| Crystal | Space group | Case | Functional | Bulk modulus [GPa] | experiment |
|---|---|---|---|---|---|
| cubic RbAu intermetallic | Pm-3m | keeping the CsAu lattice | r2SCAN+rVV10 | 10 | - |
| cubic Mo3Pt intermetallic | Pm-3m | - | PBE | 264 | - |
| hexagonal GaN | - | - | MACE-MPA-0 (machine-learned potential) | 155 | bulk modulus = 195 GPa (wurtzite) |
| α-ZrNBr | - | - | PBE+D3(BJ) | 40 | - |
| hexagonal KZn4SbO3 | P-6m2 | - | MACE-MPA-0 (machine-learned potential) | 52 | - |
| trigonal CuAgInGaO4 | P3m1 | - | SevenNet-0 (machine-learned potential) | 129 | - |
| tetragonal TiSiO4 | I-4 | - | PBE+U | 8 | - |
| orthorhombic PbSrSn2O6 (lead strontium tin oxide) | Pmm2 | - | MACE-MPA-0+D3(BJ) (machine-learned potential) | 128 | - |
| CuAu-ordered Ga2PAs | - | - | PBEsol | 77 | - |
| orthorhombic Cu2HgSiTe4 | Aem2 | - | LDA | 59 | - |
| wurtzite MgSe | P63mc | - | r2SCAN | 50 | MgSe (Fm-3m): bulk modulus = 62.8 GPa (powder, energy-dispersive X-ray diffraction under pressure) |
| CoNiAl2 | P2/m | - | MACE-MPA-0 (machine-learned potential) | 145 | - |
| rhombohedral Na2TaNbO6 (sodium tantalum niobium oxide) | R3 | - | PBE | 113 | - |
| W3ZrS3Se5 | P3m1 | - | GFN1-xTB (tight binding) | 55 | - |
| monoclinic HfWZr2S8 (hafnium tungsten zirconium sulfide) | C2/m | - | MACE-MPA-0 (machine-learned potential) | 41 | - |
| PbTiO2S | P4/mmm | - | vdW-DF-cx | 131 | - |
| orthorhombic ZrHfH2 (zirconium hafnium hydride) | Pmm2 | - | PET-OMat-S (machine-learned potential) | 117 | - |
| tetragonal NiIrGe (nickel iridium germanide) | P4/nmm | - | SevenNet-l3i5 (machine-learned potential) | 255 | - |
| trigonal Hg2SSe | P3m1 | - | PBEsol | 55 | - |
| hexagonal Zr6BSnSi | P-62c | - | PET-OMat-S (machine-learned potential) | 118 | - |
| tetragonal Fe2PtNi5 intermetallic | P4/mmm | - | SevenNet-l3i5 (machine-learned potential) | 180 | - |
| AuCu3-type YTl3 | - | - | PBE | 47 | - |
| tetragonal Y2Lu5GaN8 (yttrium lutetium gallium nitride) | P4/mmm | - | PBEsol | 179 | - |
| trigonal Sc3Ga2AlN6 (scandium gallium aluminum nitride) | P3m1 | - | PET-MAD-S 1.6 (machine-learned potential) | 162 | - |